Simulation summary

formula, symmetry, system, theory, remark, result, experiment
RhSn, P63/mmc, -, r2SCAN meta-GGA, -, wavenumber of the lowest-lying optical phonon at the Brillouin zone centre (negative if imaginary) 142.3 cm^-1, -
Cu2ScGaO4, P-3m1, -, GGA-PBEsol, -, calculated density 5.413 g/cm^3; average nearest-neighbor distance ⟨d_NN⟩ 1.881 Å; lattice constant a 3.085 Å; lattice parameter c 11.38 Å; ⟨d⟩ from the Sc site to its 6 NNs 2.074 Å, -
TiWGe, P-62m, -, MS2, -, D(E) averaged from about 0.2 eV below to about 0.2 eV above E_F 0.814 states/eV per atom, -
Hf2ZrTiO8, Pmm2, -, RPBE, -, computed minimum direct band gap 2.932 eV, -
wurtzite carborundum, -, -2% biaxial strain parallel to (11-20), GGA-PBEsol, without LO-TO splitting, highest Γ-point phonon frequency 868 cm^-1, "unstrained SiC (3C (zinc blende), F-43m): highest zone-centre phonon 797.5 cm⁻¹ (292 K, FTIR reflectance)"
Hf2ZrS6, -, 2D sheet, SCAN, -, ionisation energy 6.7 eV, -
CdCl2, R-3m, "+1.5% biaxial strain in the (0001) plane, other dimensions held", r²SCAN+D3(BJ), -, wavenumber of the lowest-lying optical phonon at the Brillouin zone centre (negative if imaginary) 134.1 cm^-1, -
Ga2AlP2As, P3m1, -, MACE-MPA-0+D3(BJ) (machine-learned potential), -, mean atomic volume 21 A^3/atom, -
Na2H3CO4F, P21/m, -2% biaxial strain parallel to (010), PBE+D3(BJ), -, hole effective mass (harmonic mean over directions) 5.105 m0, -
IrMn, Pm-3m, in the IrAl lattice, GGA-PBEsol, -, "D(E) averaged from about 0.2 eV below to about 0.2 eV above E_F 0.835 states/eV per atom; average Fermi velocity 3.442 10⁵ m/s; electron spin polarization in an energy window around E_F 75.66 %; highest spin magnetic moment among all atomic sites 3.214 μB; intraband plasma frequency ω_p (isotropic average) 5.502 eV; bulk resistivity × MFP, directional mean 8.024 10⁻¹⁶ Ω m²", -
RuSi2, Fm-3m, -, DFT-LDA, -, D(E) averaged from about 0.2 eV below to about 0.2 eV above E_F 0.737 states/eV per atom; average Fermi velocity 5.629 10⁵ m/s, -
Ga3TeSe2, Cm, -2.4% biaxial strain parallel to (001), DFT-LDA, -, computed minimum direct band gap 0.324 eV, -
ordered HgS0.5Se0.5, P3m1, -, PBEsol+D3, -, wavenumber of the lowest-lying optical phonon at the Brillouin zone centre (negative if imaginary) 10.41 cm^-1, -
ordered Sc0.8In0.2N, R-3m, +1.6% biaxial strain parallel to (0001), GGA-PBE, -, relative change in the (0001) interplanar spacing -0.734 %, -
In2GaP2Sb, P3m1, -, GGA-PBEsol, doubtful, stiffness matrix element C44 25.39 GPa; polycrystalline Poisson's ratio ν (Hill average) 0.283; Vickers hardness (empirical model) 4.551 GPa; aggregate compressional wave velocity V_P 4.438 km s⁻¹; v_t (polycrystal) 2.441 km s⁻¹; elastic-constant Debye temperature T_D 271.9 K, -
CoCu, C2/m, +1.6% uniaxial strain along [100], PET-OMat-S (machine-learned potential), -, mean atomic volume 11 A^3/atom, -